Compound & Symmetry & Case & Theory & Average volume per atom [Å³/atom] & experiment \\
\hline
WC-type MoP & - & -0.8% [0001] uniaxial strain & PW91 & 14.7 & unstrained MoP (P-6m2): volume = 14.35 Å³/atom (diffraction) \\
Al2BAs3 & I-4m2 & -0.5% biaxial strain in the (110) plane & DFT (LDA) & 19.1 & - \\
Ir & - & - & DFT (PBE) & 14.5 & volume = 14.15 Å³/atom (diffraction) \\
wurtzite SiC & - & +1.2% [0001] uniaxial strain & GFN1-xTB (tight binding) & 11.4 & unstrained SiC (P63mc): volume = 10.34 Å³/atom (diffraction) \\
zinc-blende ZnSe & F-43m & +0.8% biaxial strain in the (001) plane & PET-MAD-S 1.6 (machine-learned potential) & 22.9 & unstrained ZnSe (F-43m): volume = 22.55 Å³/atom (diffraction) \\
antifluorite Na$_{2}$Te & - & biaxial ε$_{∥}$ = -0.8%, (001) plane & DFT (PBEsol) & 31.3 & unstrained Na2Te (Fm-3m): volume = 32.60 Å³/atom (diffraction) \\
Nb2InC MAX phase & P63/mmc & - & DFT (PBEsol) & 15.5 & - \\
HAlO2 & Pmn21 & +3% biaxial strain in the (001) plane & DFT (PBEsol) & 7.3 & unstrained HAlO2 (Pmn21): volume = 7.05 Å³/atom (diffraction) \\
LaYO$_{3}$ & P3m1 & pressure: 6 GPa & DFT (PBEsol) & 14.0 & - \\
ε-TiH$_{2}$ & - & pressure: 6 GPa & r2SCAN+rVV10 & 6.8 & TiH2 (I4/mmm) at ambient pressure: volume = 7.25 Å³/atom (diffraction) \\
D022 TiAl3 & I4/mmm & - & DFT (r2SCAN) & 15.7 & - \\
antiperovskite Ni$_{3}$InN & - & - & PET-OMat-S (machine-learned potential) & 11.6 & - \\